At the MS0 level, Al4 Bi1 P2 Sb1 [P-4m2] shows a ΔHf of -0.4 eV per atom. According to HSE06, Cd1 Hg4 Se5 [I-4] has a ΔHf of -0.4 eV per atom. According to r2SCAN+D3(BJ)-ATM, Mg1 Te2 Zn1 [Pmc21] has a ΔHf of -0.8 eV per atom. At the vdW-DF2 level, Ca2 Cl6 Sr1 [P-62m] shows a ΔHf of -2.7 eV per atom. At the PBEsol level, Ge3 Se1 Sn2 Te4 [Imm2] shows a ΔHf of -0.2 eV per atom. At the r2SCAN level, Cd2 Mg1 Pd3 Zn2 [Immm] shows a ΔHf of -0.4 eV per atom. According to PBEsol, ScZn2Sb [I4/mmm] has a ΔHf of -0.3 eV per atom. At the WC level, Bi1 Li2 Rb1 [R3m] shows a ΔHf of -0.5 eV per atom. At the HSE06 level, Au1 Ti7 [P4/mmm] (remark: doubtful: it includes the strain energy of another functional's geometry) shows a ΔHf of -0.1 eV per atom. At the MS-PBEl level, Ti1 W1 [Pmm2] (remark: doubtful: it includes the strain energy of another functional's geometry) shows a ΔHf of 0.0 eV per atom. At the r2SCAN level, Cd3 Hg1 S2 Se2 [R3m] shows a ΔHf of -0.7 eV per atom. According to RPA@PBEsol, Ta2CO [P4/mmm] (remark: doubtful: it includes the strain energy of another functional's geometry) has a ΔHf of -0.9 eV per atom. According to MACE-MPA-0 (machine-learned potential), Cr1 In2 N3 Y6 [C2/m] has a ΔHf of -0.9 eV per atom. Experiment gives Au4Sc (I4/m) a formation enthalpy of -286.5 kJ/mol (high-temperature direct synthesis calorimetry). At the WC level, Au4Sc [I4/m] (remark: doubtful: it includes the strain energy of another functional's geometry) shows a ΔHf of -0.6 eV per atom. At the MACE-MPA-0 (machine-learned potential) level, orthorhombic magnesium silicon nitride shows a ΔHf of -1.2 eV per atom. According to MS2, MnRh [Pm-3m] has a ΔHf of -0.3 eV per atom.